Calculated properties

Experiment gives Si (Fd-3m) a volume of 20.02 Å³/atom (298 K, diffraction). According to SCC-DFTB (tight binding), elemental silicon (space group No. 96) has a V/N of 18.0 A^3/atom.
According to DFT (PBEsol), BaZnGa2 (space group No. 63) has a formation energy of -0.32 eV per atom.
According to DFT (r2SCAN), SrMn2N3 (space group No. 63) ((010) in-plane biaxial strain of -0.75%) has an average DOS within approximately ±0.4 eV of the Fermi level of 0.554 states/eV per atom, a strain energy per atom of 1.327 meV atom⁻¹ and a half-trace of the in-plane stress tensor (compression negative) of -1.310 GPa.
At the EAM (force field) level, FePt6Pd (space group No. 25) shows a V/N of 14.6 A^3/atom.
At the DFT-LDA level, a sheet of InGa2TeSe2 (+3% uniaxial strain in its plane, at right angles to a shortest lattice vector) shows a directionally averaged hole effective mass (harmonic mean) of 0.216 m₀, a strain energy per atom of 5.384 meV atom⁻¹ and a 2D uniaxial stress σ (positive in tension) of 1.732 N/m.
According to DFT (PBEsol), Ge2SnS3 (space group No. 164) has a lowest q = 0 optical phonon frequency ν_opt (minus sign if imaginary) of -73.34 cm-1.
Experimentally, unstrained AgGaP2Se6 (β, trigonal) has a band gap of 1.91 eV. According to HSE06+D3, AgGaP2Se6 (space group No. 163) (+1% biaxial (0001) strain at constant perpendicular cell length) has a theoretical VBM–CBM gap of 1.43 eV.
At the PBEsol+DMFT level, 1T-niobium(IV) sulfide (+2% uniaxial deformation along [11-20]) shows a largest persistent d-electron local moment in the paramagnet of 0.165 μ_B, a largest instantaneous d-shell magnetic moment of 1.676 μ_B and a mass enhancement m*/m of 1.119.
Measurements on unstrained Co3Sn2S2 (R-3m) find a volume of 15.54 Å³/atom (diffraction). At the DFT (PBEsol) level, shandite Co3Sn2S2 ((10-10) in-plane biaxial strain of -1%) shows a V/N of 14.8 A^3/atom.
At the DFT (r2SCAN) level, ZrPtSi (space group No. 62) (+3.6% uniaxial deformation along [100]) shows a distance from Pt to its farthest first-shell neighbor of 2.671 Å and an average Poisson strain of -0.978 %.
According to HSE06+D3(BJ), C12H12N2Te2 (space group No. 2) (under 2 GPa pressure) (remark: doubtful: the cell isn't fully relaxed) has a theoretical VBM–CBM gap of 1.94 eV.
According to DFT (r2SCAN), Cs3NbO2S2 (space group No. 44) (in the unit cell of Cs3VO2S2) has a directionally averaged hole effective mass (harmonic mean) of 1.935 m₀.
At the MS-B86bl level, gamma-iron disilicide ((111) in-plane biaxial strain of +1%) shows an average DOS within approximately ±0.2 eV of the Fermi level of 0.867 states/eV per atom, an average Fermi velocity of 4.085 10⁵ m/s, a strain energy per atom of 1.581 meV atom⁻¹ and a half-trace of the in-plane stress tensor (compression negative) of 1.879 GPa.
At the DFT-LDA level, SrCuTeF (space group No. 129) shows a theoretical minimum direct energy gap of 1.407 eV.
According to r2SCAN-L, AuCu2InSn4 (space group P-3m1) (remark: doubtful: it includes the strain energy of another functional's geometry) has a formation energy of 0.02 eV per atom.
According to mBEEF, ordered Sn0.25Ge0.75Se (space group No. 47) has a reflectance R at λ = 589 nm of 67.33 %, a n(589 nm) of 5.495, an optical constant k at λ = 589 nm of 5.010, a n(193 nm) of 0.726 and an optical constant k at λ = 193 nm of 1.370.
According to DFT (PBEsol), HfIrSn (space group No. 189) has a formation energy of -0.72 eV per atom.
At the PET-OMat-S (machine-learned potential) level, Ge3SeTe2 (space group No. 59) (remark: without LO-TO splitting) shows an ω_max(Γ) of 174 cm-1.
According to DFT (r2SCAN), FeNi2Te4 (space group No. 12) has an average DOS within approximately ±0.2 eV of the Fermi level of 0.645 states/eV per atom, a spin polarisation near the Fermi level of -18.42 % and a maximum site-projected spin moment of 1.914 μ_B.
At the hybrid DFT (HSE06) level, HfZr3Mo2Si4 (space group Cm) (remark: doubtful: it includes the strain energy of another functional's geometry) shows a formation energy of -0.88 eV per atom.
According to PBE0, Ruddlesden-Popper Ba4Zr3S10 (space group No. 139) (-3% uniaxial deformation along [110]) has a theoretical minimum direct energy gap of 2.045 eV, a strain energy per atom of 6.775 meV atom⁻¹ and a tension-positive uniaxial stress of -2.774 GPa.
According to rVV10, aluminum oxide bromide (space group No. 59) has a directionally averaged hole effective mass (harmonic mean) of 1.096 m₀, an isotropic shear modulus μ (Hill approximation) of 32.50 GPa, an isotropic Young's modulus in the Voigt–Reuss–Hill (VRH) scheme of 80.66 GPa and a νH of 0.241.
According to MN12-SX, LiSeAsS (space group No. 8) (remark: doubtful) has an electron effective mass m* of 0.12 m₀.
According to DFT (PBEsol), disilver oxide (space group No. 62) has an average DOS within approximately ±0.4 eV of the Fermi level of 0.252 states/eV per atom.